With DFT (PBEsol), we obtain for MgSc2ZrO6 [R3] a bulk modulus B0 of 169 GPa.

Calculations on ScV5 [Cmmm] with DFT-LDA yield an average DOS within approximately ±0.2 eV of the Fermi level of 1.576 states/eV per atom.

With PET-MAD-S 1.6 (machine-learned potential), we obtain for zinc-blende MgSe (-0.75% biaxial strain in the (110) plane) a directionally averaged lattice thermal conductivity κL at 300 K of 24.78 W/m-K and an isotopically pure lattice thermal conductivity κ_pure at 300 K, averaged over x, y and z of 27.45 W/m-K.

With DFT (PBEsol), we obtain for Al3CoAg2 [P4/mmm, tetragonal] a lowest optical phonon frequency at Γ (imaginary shown as negative) of 67.46 cm-1.

Calculations on BiSb3S4Te2 [Cm, monoclinic] (-1% uniaxial strain along [010]) with rVV10 yield a computed lowest direct band-gap energy E_dir of 0.562 eV.

With DFT (r2SCAN), we obtain for Ga3AlIn2P4Sb2 [Cm, monoclinic] a ΔHf of -0.29 eV atom⁻¹.

With PET-OMat-S (machine-learned potential), we obtain for Nb2WCN2 [Amm2] (+4.5% shear strain between [010] and [001]) (remark: without LO-TO splitting) a highest Γ-point phonon frequency of 635 cm-1.

Calculations on Cu2AuLa [R3m, rhombohedral] with hybrid DFT (HSE06) yield a computed band gap of 0.00 eV.

Calculations on ordered Ge0.125Si0.875 [P-4m2, tetragonal] (-3% uniaxial strain along [001]) with hybrid DFT (HSE06) yield a computed lowest direct band-gap energy E_dir of 0.851 eV.

Calculations on Pt3Nb [Pm-3m, cubic] (on the lattice of NbIr3) with DFT (r2SCAN) yield a mean nearest-neighbor separation of 2.760 angstrom and an average distance from the Pt site to its 12 nearest neighbors of 2.760 angstrom.

With DFT (PBEsol), we obtain for RhCu5 [P4/mmm] (remark: without LO-TO splitting) a highest Γ-point phonon frequency of 261 cm-1.

With DFT (PBEsol), we obtain for ZnSiN2 [R3m, rhombohedral] a θD from elastic constants of 666.7 K.

Calculations on Cu2Rh [P-62m, hexagonal] with r²SCAN+rVV10 yield a net spin moment of 0.17 Bohr magnetons per atom.

With PET-OMAD-S (machine-learned potential), we obtain for SnInBaH [P3m1, trigonal] (remark: without LO-TO splitting) a highest Γ-point phonon frequency of 998 cm-1.

With DFT (PBEsol), we obtain for Mg4NaPAs2 [P4/mmm, tetragonal] (remark: doubtful: the cell is unstable against strain in DFT) a single-crystal elastic constant C11 of 88.33 GPa, a single-crystal elastic constant C12 of 15.19 GPa, a single-crystal elastic constant C13 of 8.54 GPa, a single-crystal elastic constant C33 of 51.57 GPa and a single-crystal elastic constant C44 of -14.19 GPa.

With DFT (PBEsol), we obtain for L12 NiPt3 a mean atomic volume of 14.0 Å3/atom.

With DFT (r2SCAN), we obtain for GaCu2AsSe4 [I-42m, tetragonal] a lattice parameter along the a axis of 5.711 angstrom, a unit cell dimension c of 11.32 angstrom, a ρ_calc of 5.286 g/cm3 and a mean nearest-neighbor separation of 2.437 angstrom.

With PET-OMat-S (machine-learned potential), we obtain for Cu2NiCa [R3m, rhombohedral] (remark: without LO-TO splitting) a highest Γ-point phonon frequency of 257 cm-1.

In the lab, unstrained W0.5Mo0.5S2 (alloy, P63/mmc) shows a smallest direct gap of 1.85 eV (photoluminescence). With BEEF-vdW, we obtain for ordered W0.5Mo0.5S2 [P-6m2, hexagonal] (-1% uniaxial strain along [11-20]) a computed lowest direct band-gap energy E_dir of 1.449 eV.

With PET-OMat-S (machine-learned potential), we obtain for Y3N2 [R-3m, rhombohedral] a ΔHf of -1.41 eV atom⁻¹.

Calculations on ordered Cs1.5Li1.5As [R-3m, rhombohedral] with hybrid DFT (HSE06) yield a lowest optical phonon frequency at Γ (imaginary shown as negative) of 32.09 cm-1.

Calculations on Al2FeSi [P63/mmc, hexagonal] with DFT (PBEsol) yield a mean atomic volume of 13.1 Å3/atom.

Calculations on GaInCuAuTe4 [I-4, tetragonal] with hybrid DFT (HSE06) yield a computed band gap of 0.70 eV.

Calculations on Fe5Nb [F-43m, cubic] (at 6 GPa) with optB86b-vdW yield a net spin moment of 1.41 Bohr magnetons per atom.

With vdW-DF3-opt2, we obtain for Al2B2AsBi3 [C2] (on the lattice of Ga2B2AsBi3) (remark: doubtful: the gap is so narrow that the bands may be crossed or inverted) a computed lowest direct band-gap energy E_dir of 0.018 eV.

With DFT (r2SCAN), we obtain for CdPbAg2Cl6 [R3, rhombohedral] an orientationally averaged electronic relative permittivity εr,∞ of 3.908, a n∞ (orientational average) of 1.977 and a signed birefringence (nε − nω) of -0.021.

Calculations on LaRhP [I41md] (-0.8% uniaxial strain along [110]) with hybrid DFT (HSE06) yield a mean atomic volume of 20.2 Å3/atom.

With DFT (PBEsol), we obtain for Pb2Cu2Zr [I4/mmm, tetragonal] (on the lattice of ZrCu2Ge2) a lowest optical phonon frequency at Γ (imaginary shown as negative) of -68.47 cm-1.

With DFT (r2SCAN), we obtain for WScF6 [Fm-3m, cubic] a computed band gap of 0.00 eV.

With HSEsol, we obtain for GaAlBN3 [Imm2] a conduction-band effective mass of 0.40 m₀.

Calculations on NiV2 [Fmmm, orthorhombic] (+2% biaxial strain in the (010) plane) with DFT (PBEsol) yield an average DOS within approximately ±0.2 eV of the Fermi level of 1.024 states/eV per atom, an average vF of 3.302 10⁵ m/s, a strain energy per atom of 8.478 meV per atom and a direction-averaged in-plane stress σip (positive for tension) of 5.253 GPa.

Calculations on MoRb2Cl4Br2 [I4/mmm, tetragonal] with PBEsol+SOC yield an average DOS within approximately ±0.2 eV of the Fermi level of 0.621 states/eV per atom, a highest spin moment of any atom of 1.629 Bohr magnetons and a max. abs. orbital moment on a single atom of 0.147 Bohr magnetons.